Crystal, Space group, experiment, Method, Result
calcium niobium oxynitride, Cc, -, r2SCAN+rVV10, magnetic moment per atom 0.00 μB/atom
Zr₃C₂Bi₂, R-3m, -, "r2SCAN+rVV10, from the optical spectrum", Drude plasma energy ħω_p 4.65 eV
LaBr₄O₄Cl, P1, -, r²SCAN, optical permittivity ε_opt 4.77
Na4Hf3Se14, C2/c, -, r2SCAN+rVV10, enthalpy of formation -1.02 eV/atom
As₄Te₃S₃, P2₁, -, r²SCAN, magnetic moment per atom 0.00 μB/atom
Tc₃NaO₉, P-3m1, -, r²SCAN, enthalpy of formation -1.59 eV/atom
rock-salt SnTe, Fm-3m, "band gap = 0.18 eV (NaCl type, 300 K)", HSE, calculated energy gap 0.17 eV
Cd₅Li₄As₅, R3m, -, r²SCAN, current spin polarization (I_maj − I_min)/(I_maj + I_min) 0.0 %; minimum plasma frequency over all directions 1.82 eV; highest Drude plasma frequency along any direction 2.23 eV; resistivity–MFP product 47.2 10⁻¹⁶ Ω m²; product of bulk resistivity and mean free path along the most favourable axis 40.7 10⁻¹⁶ Ω m²; (ρλ)_max (worst axis) 69.0 10⁻¹⁶ Ω m²
NaCl-type cadmium telluride, -, -, PBEsol with the coupling to phonons, electronic heat capacity coefficient γel 6.70 mJ/(mol K²)
HfTl₂Se₃, P2₁/m, -, r2SCAN+rVV10, DOS effective mass of electrons mde 1.91 m₀; m*e along the lightest axis 0.31 m₀; m*e along the heaviest axis 9.01 m₀; interband spacing to the next-higher band at the electron band edge 0.33 eV; valence-band DOS effective mass 0.47 m₀; smallest principal effective mass of holes 0.14 m₀
TaLaSr₂O₆, P2₁/c, -, HSE, calculated smallest valence-to-conduction band separation at the same k-point 5.50 eV
Ru₃ZrC, Pm-3m, -, "phonons alone in PBEsol, at 300 K", electron λ_mfp(300 K) 21.3 nm
Sr2PdC3, P4/mmm, -, r²SCAN, maximum zone-center phonon frequency without the nonanalytic correction 1652 1/cm; frequency of the lowest-lying optical mode -62 1/cm
MoLiN₂, R3m, "MoLiN2 (R3): formation enthalpy = -390 kJ/mol, or -1 eV/atom (high-temperature calorimetry)", GGA-PBE, enthalpy of formation -0.51 eV/atom
CdHgBr₄, I-4, -, the Wannier-Mott model (on r2SCAN's masses and permittivity), a_exc (Wannier-Mott) 8.8 Å; Eb (Wannier-Mott) 0.208 eV
tetragonal YLiO₂, -, YLiO2 (phase not stated): density = 4.12 g/cm³, r²SCAN, ρ_calc 4.16 g cm⁻³; ΔE vs. competing phases 30 meV/atom; cohesion energy 5.98 eV/atom